Calculated properties

## Cu3Ge4ReO12 in R-3
r2SCAN results
magnetization M: 0.00 μ_B/atom

## aluminum tetraoxycarbide in Cmc21
PBE results
theoretical direct band gap: 3.93 eV

## RhIn2 in P4/mmm
r2SCAN results
mass density: 8.71 g/cm^3
cohesive energy of the solid: 3.84 eV per atom
density of states at the Fermi energy: 0.455 per eV per atom

## Co3MnF12 in P-1
HSE06 results
largest local moment: 3.24 μB
saturation magnetic polarisation J_s: 0.00 T

## KSi2O2F5 in C2
PBE results
enthalpy of formation: -3.01 eV per atom

## CuScSe2 in P3m1
PBE results
mass density: 5.20 g/cm^3
decomposition energy (negative if stable): 16 meV/atom
cohesive energy of the solid: 4.32 eV per atom
measured: CuScSe2 (trigonal, P-3): density = 5.39 g/cm³ (X-ray)

## Nb2OsIrSn2 in R3m, (01-18) slab
r2SCAN results
surface energy σ: 2.02 J m-2

## Li2ZnAl in F-43m
PBE results
volume: 15.0 Å³ per atom

## NaAuSe2 in P21/c
PBE results
volume: 25.4 Å³ per atom
measured: volume = 23.74 Å³/atom (diffraction)

## NaAl2F7 in Cmcm
r2SCAN results
shear elastic modulus: 54.9 GPa
modulus of elasticity: 138 GPa

## LaCrOS2 in Pnma
r²SCAN+rVV10 results
magnetization M: 0.60 μ_B/atom

## CsTlSn2Te6 in P31
r2SCAN results
theoretical band gap: 1.14 eV